Calculated properties

When Li2PbGeS4 (I-42m) is calculated with revPBE, the a-axis lattice constant is 6.580 Å and the unit-cell parameter c is 8.172 Å. In the lab, it shows a = 6.522, c = 7.76 Å.
We ran B3LYP on cubic perovskite barium iridate and found that its a-axis lattice constant is 4.064 Å. Measurements on it find a = 4.101 Å (diffraction).
We ran r2SCAN+rVV10 on β-Ga2O3 (C2/m) and found that its a-axis lattice constant is 12.205 Å, its cell parameter along the b axis is 3.033 Å, its unit-cell parameter c is 5.797 Å and its interaxial angle β is 103.82 degrees. In the lab, it shows a = 12.21, b = 3.04, c = 5.8 Å (monoclinic beta, on the paper's own axes).
We ran HSE06 on BaCuSeF (P4/nmm) and found that its a-axis lattice constant is 4.235 Å and its unit-cell parameter c is 9.217 Å. In the lab, it shows a = 4.239, c = 9.122 Å.
We ran BLYP on AlCl3 (C2/m) (remark: it relaxed far from the starting structure) and found that its a-axis lattice constant is 6.135 Å, its cell parameter along the b axis is 10.626 Å, its unit-cell parameter c is 10.768 Å and its interaxial angle β is 100.95 degrees. Measurements on it find a = 5.914, b = 10.234, c = 6.148 Å (diffraction structure refinement, on the paper's own axes).
We ran optB86b-vdW on nickel orthotellurate (R3) and found that its a-axis lattice constant is 5.113 Å and its unit-cell parameter c is 13.814 Å. In the lab, it shows a = 5.11, c = 13.74 Å (trigonal (rhombohedral lattice), corundum-related, 300 K, hexagonal setting, X-ray diffraction).
When bismuth telluride chloride (P63mc) is calculated with BLYP (remark: it relaxed far from the starting structure), the a-axis lattice constant is 4.431 Å and the unit-cell parameter c is 18.996 Å. Experiment gives it a = 4.245, c = 12.399 Å (hexagonal layered low-pressure phase, single crystal, single-crystal XRD).
When cadmium(II) chloride (R-3m) is calculated with rVV10, the a-axis lattice constant is 3.894 Å and the unit-cell parameter c is 17.291 Å. In experiments on CdCl2 (R-3m), a = 3.85, c = 17.46 Å (CdCl2 type).
We ran PBEsol on layered LiVO2 (R-3m) and found that its a-axis lattice constant is 2.803 Å and its unit-cell parameter c is 14.770 Å. Measurements on it find a = 2.84, c = 14.7 Å (α-NaFeO2 type).
When Cu3PS4 (Pmn21) is calculated with OFR2, the a-axis lattice constant is 7.195 Å, the cell parameter along the b axis is 6.266 Å and the unit-cell parameter c is 6.017 Å. Experiment gives it a = 7.289, b = 6.334, c = 6.083 Å (single crystal, 296 K, single-crystal XRD, on the paper's own axes).
When K2ZnSn2Se6 (P4/ncc) is calculated with vdW-DF2, the a-axis lattice constant is 8.470 Å and the unit-cell parameter c is 20.484 Å. When it is measured, a = 8.151, c = 19.57 Å (293 K, diffraction).
We ran SCAN on copper zinc tin sulfide (I-4) and found that its a-axis lattice constant is 5.400 Å and its unit-cell parameter c is 10.803 Å. Measurements on it find a = 5.427 Å (tetragonal).
We ran LDA on Ca2ZnSi2O7 (P-421m) and found that its a-axis lattice constant is 7.700 Å and its unit-cell parameter c is 4.907 Å. Experimentally, Ca2ZnSi2O7 (P-421m) has a = 7.87, c = 5.01 Å (melilite, 298 K, X-ray diffraction).
When hcp hafnium (P63/mmc) is calculated with optB86b-vdW, the a-axis lattice constant is 3.171 Å and the unit-cell parameter c is 5.017 Å. When it is measured, a = 3.19 Å (experimental value quoted from Kittel and Donohue).
When calcium silicon nitride (Pbca) is calculated with BEEF-vdW, the a-axis lattice constant is 5.167 Å, the cell parameter along the b axis is 10.286 Å and the unit-cell parameter c is 14.857 Å. Experimentally, it has a = 5.123, b = 10.207, c = 14.823 Å (150 K, X-ray diffraction, on the paper's own axes).
We ran r2SCAN on CrP4 (C2/c) and found that its a-axis lattice constant is 5.189 Å, its cell parameter along the b axis is 10.842 Å, its unit-cell parameter c is 5.954 Å and its interaxial angle β is 111.46 degrees. As measured, it has a = 5.192, b = 10.761, c = 5.77 Å (powder X-ray diffraction, on the paper's own axes).